Simulation summary

| Crystal | Symmetry | Case | observed | Method | Remark | Volume per atom [Å3/atom] |
|---|---|---|---|---|---|---|
| Y2ScInN4 | C2/m | +1% biaxial strain in the (100) plane | - | LDA | - | 12.9 |
| InGaN₂ | Cm | +3% uniaxial strain along [100] | - | PET-OMat-S (machine-learned potential) | - | 14.0 |
| HfZrN2F2 | P-4m2 | +3% uniaxial strain along [110] | - | PET-MAD-S 1.6 (machine-learned potential) | - | 11.6 |
| B₂NP | P-6m2 | - | - | LDA | - | 11.8 |
| InGaPSb | P3m1 | at 6 GPa | - | PBEsol | - | 24.6 |
| PtNi₅ | Cmmm | spins alternating (100) planes | - | PBEsol | doubtful: the run may have ended in a false, metastable or unconverged electronic or spin state | 11.3 |
| TiSiO₄ (titanium orthosilicate) | F-43m | +1.5% biaxial strain in the (001) plane | - | SevenNet-0+D3(BJ) (machine-learned potential) | - | 20.9 |
| MoReS₂Te₂ | Imm2 | -1.5% biaxial strain in the (001) plane | - | PBE | - | 22.1 |
| CsCl-type RbI | Pm-3m | - | RbI (Fm-3m): volume 49.47 Å³/atom (diffraction) | PET-OMat-S (machine-learned potential) | - | 45.4 |
| Cd₄SSe₃ | Cm | +3% uniaxial strain along [010] | - | RPBE | - | 29.8 |
| Cu₂Cd₃Sn₃O₈ | P4mm | - | - | PBE+D3(BJ) | - | 14.1 |
| Ta2TiCrO8 | Imm2 | - | - | PBE | - | 11.3 |
| CdSnO₂ | P4/nmm | at 3 GPa | - | r2SCAN | - | 18.9 |
| AlGaN₂ | P3m1 | at 3 GPa | - | PBE | - | 11.1 |
| InGaO₃ | Cm | +1.5% uniaxial strain along [010] | unstrained InGaO3 (P63/mmc): volume 11.42 Å³/atom (diffraction) | PBEsol | - | 12.1 |
| Mg₂STe | P3m1 | - | - | PET-OMat-S+D3(BJ) (machine-learned potential) | - | 27.2 |
| B1 scandium arsenide | - | - | volume 20.39 Å³/atom (diffraction) | r2SCAN | - | 20.6 |
| Bi2TiAlO6 | P4/mmm | - | - | MACE-MPA-0 (machine-learned potential) | - | 11.8 |
| Pb₂Cd₂SnTe₅ | R3m | - | - | PBEsol | - | 30.2 |
| δ′-Ti2N | I41/amd | - | volume 12.58 Å³/atom (diffraction) | PBE | - | 12.7 |
| TaNbN2 | P-6m2 | - | - | PET-OMat-S (machine-learned potential) | - | 10.8 |
| Al₂SbAs | R3m | - | - | PBEsol | - | 26.0 |
| SiC (silicon carbide) | P6₃/mmc | - | SiC (R3m): volume 10.33 Å³/atom (diffraction) | LDA | - | 16.0 |
| InScAl₂N₄ | P3m1 | - | - | PET-MAD-S 1.6 (machine-learned potential) | - | 12.7 |